formula & space group & case & theory & remark & electron affinity χ [eV] & measured \\
\hline
monoclinic Bi3SbTe6 & Pm & 2D slab, layer count 1 & HSE06@PBE & - & 4.07 & - \\
rhombohedral GeTiO3 & R-3 & 2D slab, 2-layer & LDA & - & 4.07 & - \\
monoclinic GeSiO4(001) surface & P21/c & 9.4 Å thick layer & PW91 & - & 4.72 & - \\
β-GaS & P63/mmc & 2D slab, 4-layer & r2SCAN+D4 & - & 3.90 & - \\
rhombohedral Al2NP(11-20) surface & R3m & 7.0 Å thick layer & PBEsol & - & 4.01 & - \\
AlSb & F-43m & (110) surface, 4.4 Å film & RPBE & - & 3.58 & electron affinity 3.65 eV (single crystal, (110) face, photoelectric threshold minus gap) \\
As2Se3 & - & 2D slab & PBE & - & 4.52 & - \\
monoclinic Ga3AlAs4(010) surface & Cm & 7.9 Å thick layer & LDA & - & 4.10 & - \\
hexagonal PbHCl(11-20) surface & P63/mmc & 3.9 Å thick layer & PBEsol & - & 3.80 & - \\
rhombohedral LaI3 & R-3 & 2D slab, 2-layer & HSE06@PBE & - & 2.38 & - \\
α-PbF2 & Pnma & (001) surface, 3.9 Å film & HSE06@PBE & - & 2.17 & - \\
monoclinic Al2PAs(010) surface & Cm & 6.0 Å thick layer & r²SCAN & - & 5.07 & - \\
rhombohedral InGaSe2 & R3m & 2D slab, 4-layer & PBE0@PBE & doubtful & 3.96 & - \\
orthorhombic SiP & Cmc21 & 2D slab, layer count 1 & HSE06 & - & 3.64 & - \\
rhombohedral MgHgSeTe(11-20) surface & R3m & 6.7 Å thick layer & PBEsol & - & 4.01 & - \\
2H-MoTe2 & - & 2D slab, layer count 1 & rSCAN & - & 3.90 & MoTe2 (P63/mmc): electron affinity 4.14 eV (film, 5.6 nm, UPS valence edge combined with the Tauc gap) \\
rhombohedral NaLaO2(11-20) surface & R-3m & 5.5 Å thick layer & PBE+D3 & - & 1.00 & - \\
Ga3Te2S & - & sheet & PBE & - & 3.75 & - \\
zinc-blende CdS(110) surface & F-43m & 10.3 Å thick layer & PBEsol & - & 4.41 & CdS (P63mc): electron affinity 4.5 eV (approximate value) \\
Y2HfSiO7 & Cm & (010) surface, 13.8 Å film & HSE06@PBE & - & 1.39 & - \\
Li3Sb & P63/mmc & (11-20) surface, 6.8 Å film & PBE & - & 3.09 & Li3Sb (hexagonal, P63/mmc): electron affinity 2.9 eV (n-type photocathode) \\
orthorhombic Pb5S3Se2(010) surface & Immm & 9.2 Å thick layer & TPSS & - & 3.47 & - \\
rhombohedral In2SeS & R3m & 2D slab, layer count 1 & LDA & doubtful & 4.89 & - \\
SnGeSe2 & P21/m & sheet, 2 layers & PBE0@PBE & - & 3.59 & - \\
orthorhombic NaNO2(010) surface & Imm2 & 10.8 Å thick layer & PBEsol & - & 4.19 & - \\
monoclinic Ga4SeS3 & Cm & 2D slab, 2-layer & PBE0@PBE & doubtful & 3.27 & - \\
Sc2SeTe2 & - & 2D slab & LAK & doubtful & 4.64 & - \\
Bi2Se3 & Pnma & (100) surface, 17.5 Å film & HSE06@PBE & - & 4.11 & - \\
orthorhombic AlNbO4(010) surface & Pnc2 & 11.5 Å thick layer & LDA & - & 4.56 & - \\
Si3H & - & 2D slab & r²SCAN & - & 3.69 & - \\
rutile-type ZrO2 & P42/mnm & (100) surface, 12.3 Å film & r²SCAN & - & 3.73 & ZrO2 (phase not stated): electron affinity 2.5 eV \\
HfO2 & Pca21 & (100) surface, 10.4 Å film & HSE06@PBE & doubtful: a label or description may not fit the structure that was computed & 2.43 & HfO2 (phase not stated): electron affinity 2.7 eV \\